Simulation summary

According to GGA-PBEsol, Na2 O1 (space group Pnma, orthorhombic) has an enthalpy of formation of -1.18 eV per atom. Measurements on Na2 O1 (Fm-3m) find a formation enthalpy of -99 kcal/mol (298 K).
At the MACE-MPA-0+D3(BJ) (machine-learned potential) level, Al1 Ga1 O6 Si2 (space group P31m, trigonal) shows an enthalpy of formation of -2.63 eV per atom.
At the TM level, Ba1 F6 Si1 (space group R-3m, rhombohedral) shows an enthalpy of formation of -3.66 eV per atom. When Ba1 F6 Si1 (R-3m) is measured, the formation enthalpy is -2952 kJ/mol (standard-value table reproduced from Lange's Handbook).
According to HSE, ordered Ta0.25Nb0.75C (space group Pm-3m, cubic) has an enthalpy of formation of -0.71 eV per atom.
According to HSE, RuCo3Ni2 (space group P3m1) (remark: doubtful) has an enthalpy of formation of -0.04 eV per atom.
At the HSE level, Au3 Na1 Te4 Zr1 (space group P-43m, cubic) (remark: doubtful: it includes the strain energy of another functional's geometry) shows an enthalpy of formation of -0.60 eV per atom.
According to GGA-PBEsol, ordered PbS0.8Te0.2 (space group R-3m, rhombohedral) has an enthalpy of formation of -0.51 eV per atom.
At the HSE level, Cd1 Se3 Te1 Zn3 (space group R3m, rhombohedral) shows an enthalpy of formation of -0.76 eV per atom.
According to GGA-PBEsol, ZnTl2Se4 (space group P-42m) has an enthalpy of formation of -0.29 eV per atom.
According to AM05, Co1 Cu1 Ni1 Sn2 (space group P3m1, trigonal) has an enthalpy of formation of -0.14 eV per atom.
At the MS-PBEl level, Mo1 Si4 Ti2 W1 (space group Pmm2, orthorhombic) (remark: doubtful: it includes the strain energy of another functional's geometry) shows an enthalpy of formation of -0.27 eV per atom.
At the r2SCAN+SOC level, Ge1 Mo1 Si1 (space group Cmmm, orthorhombic) shows an enthalpy of formation of -0.25 eV per atom.
At the rev-vdW-DF2 level, Nb6Mo2WPt3 (space group Immm) (remark: doubtful: it includes the strain energy of another functional's geometry) shows an enthalpy of formation of -0.19 eV per atom.
At the GGA-PBEsol level, SrMg2Si2 (space group I4/mmm) shows an enthalpy of formation of -0.36 eV per atom.
At the optB88-vdW level, Al1 Ga3 In2 Sb6 (space group Pmm2, orthorhombic) (remark: doubtful: it includes the strain energy of another functional's geometry) shows an enthalpy of formation of -0.14 eV per atom.
According to AM05, Ga3 Rh2 Y1 (space group P6/mmm, hexagonal) has an enthalpy of formation of -0.76 eV per atom.
According to HSE, Al1 As5 Ga2 Tl2 (space group R3m, rhombohedral) has an enthalpy of formation of -0.24 eV per atom.
According to GGA-PBEsol, Al2 Ir1 Pt1 (space group P4/mmm, tetragonal) has an enthalpy of formation of -0.93 eV per atom.
According to HSE, Al1 Mo2 N4 W1 (space group P3m1, trigonal) (remark: doubtful: it includes the strain energy of another functional's geometry) has an enthalpy of formation of -0.31 eV per atom.
At the HSE level, Sc2YGaN4 (space group C2/m) shows an enthalpy of formation of -1.42 eV per atom.
According to r²SCAN, GaAl3P3As (space group Pmm2) has an enthalpy of formation of -0.66 eV per atom.
At the PET-OMAD-S+D3(BJ) (machine-learned potential) level, Cd2 Mg3 S2 Te3 (space group R3m, rhombohedral) shows an enthalpy of formation of -0.72 eV per atom.
According to r²SCAN, BaCa3Zn2 (space group P4mm) has an enthalpy of formation of -0.15 eV per atom.
According to HSE, C4 V1 W3 (space group P-6m2, hexagonal) (remark: doubtful: it includes the strain energy of another functional's geometry) has an enthalpy of formation of -0.19 eV per atom.